First-principles data

ZrMnZn4 (space group F-43m) by DFT-r2SCAN -> Debye temperature ΘD from the average sound velocity 386.6 K
D022 NbAl₃, Mn substituting for Nb (Mn_Nb), on 1 of 9 sublattice sites by PET-OMat-S (machine-learned potential) -> substitutional energy 1.14 eV
Pd5Au (space group C2/m), (010) surface, 12.4 Å film by DFT-HSE06 -> calculated energy gap 0.00 eV
HfSnPtS₆ (space group P312), two-dimensional crystal, 4 layers thick by r2SCAN+rVV10 -> mean nearest-neighbour (NN) spacing 2.440 Å
UAu₂Al₂(110) surface (space group Cmme), film thickness 4.3 Å by rVV10 (remark: not the ground state) -> average DOS within approximately ±0.2 eV of the Fermi level 1.198 states/eV per atom, spin polarization near EF 33.48 %
monoclinic CsSnCl3 (space group P21/c), (001) surface, 7.7 Å film by DFT-HSE06 -> ionization potential (IP) 6.21 eV [observed: CsSnCl3 (Pm-3m): ionisation energy 6.44 eV (film, UPS aligned with DFT DOS)]
NbRh (space group Pmma), Pt substituting for Rh (site 2 of 2), 1 in 12 by DFT-r2SCAN (remark: doubtful: the cell, or its vacuum, may be too small for this result) -> ⟨d⟩ from the doped site to its 12 NNs 2.818 Å
CeIr₂Ge₂(100) surface (space group P4/nmm), film thickness 8.4 Å by DFT-PBEsol -> mean nearest-neighbour (NN) spacing 2.558 Å, height difference between the highest and lowest nuclei in the film 6.799 Å, smallest interatomic separation 2.431 Å
Cu2GeSe3 (space group Cmc21), (010) surface, 10.1 Å film by DFT-HSE06 -> mean nearest-neighbour (NN) spacing 2.356 Å, height difference between the highest and lowest nuclei in the film 8.345 Å, smallest interatomic separation 2.258 Å
TaSn₂S₃Se₃ (space group P3m1), neutral vacancy on the Ta sublattice (V_Ta), supercell size: 36 atoms by rVV10 -> average DOS within approximately ±0.4 eV of the Fermi level 0.246 states/eV per atom
OsSbTe (space group P2₁/c) by PET-OMat-S (machine-learned potential) -> average volume per atom 22.8 A^3/atom
CuBO2 (space group I-42d), (110) surface, 6.1 Å film by HISS -> EA 2.42 eV